First-principles data

TlCm5Se8 [I-4] | r2SCAN+rVV10 | energy above hull: 29 meV/atom | cohesive energy: 5.07 eV/atom | density: 9.80 g/cm³ | net moment: 7 μB per formula unit | formation energy with spin-orbit coupling: -1.842 eV/atom
Tl2SiF6 [Fm-3m] | r2SCAN meta-GGA | shear modulus: 6.2 GPa | Young's modulus: 17.2 GPa | Poisson ratio: 0.39 | density: 6.08 g/cm³ | hydrostatic bulk modulus: 25.6 GPa | universal anisotropy index: 0.00; vs experimental value: density 5.72 g/cm³
RbFe(SeO3)(SeO4) [R-3m] | r2SCAN+U | largest spin moment within a sphere: 3.99 μB
Pd14CuBi [Amm2] | r2SCAN meta-GGA | plasma frequency: 3.16 eV | rms Fermi velocity: 2.26 ×10⁵ m/s | resistivity times mean free path: 13.4 ×10⁻¹⁶ Ω m² | lowest plasma frequency: 2.44 eV | highest plasma frequency: 3.57 eV | resistivity times mean free path along best axis: 10.8 ×10⁻¹⁶ Ω m²
Hf4CuGa [P4/mcc] | r2SCAN meta-GGA | formation energy: -0.26 eV per atom
Y2PtCu3Al4 [P-4m2] | r2SCAN meta-GGA | volume: 17.4 Å³ per atom
LaNiI [P-3m1] | r2SCAN+rVV10 | distance to the next valence band: 0.68 eV
Ba3SnTeS4 [Cmcm] | r2SCAN+rVV10 | distance to the next valence band: 0.00 eV
Sc2Ag [I4/mmm] | r2SCAN meta-GGA | reflectance (450 nm): 44 % | reflectance (550 nm): 54 % | reflectance (633 nm): 51 % | reflectance (650 nm): 51 %
TaVPt2 [P4/mmm] | r2SCAN meta-GGA | resistivity times mean free path along worst axis: 11.8 ×10⁻¹⁶ Ω m²
orthoenstatite MgSiO3 | r2SCAN meta-GGA | bulk modulus: 109 GPa; vs experimental value: bulk modulus 107.6 GPa (Brillouin scattering)
CaLaInSn [Pmmm] | r2SCAN meta-GGA (remark: metallic, and in good metals electrons carry most of the heat) | bulk over shear modulus: 1.61 | longitudinal sound speed: 3.85 km/s | transverse sound speed: 2.24 km/s | mean sound speed: 2.49 km/s | Debye temperature: 240 K | minimum lattice thermal conductivity: 0.49 W/(m K)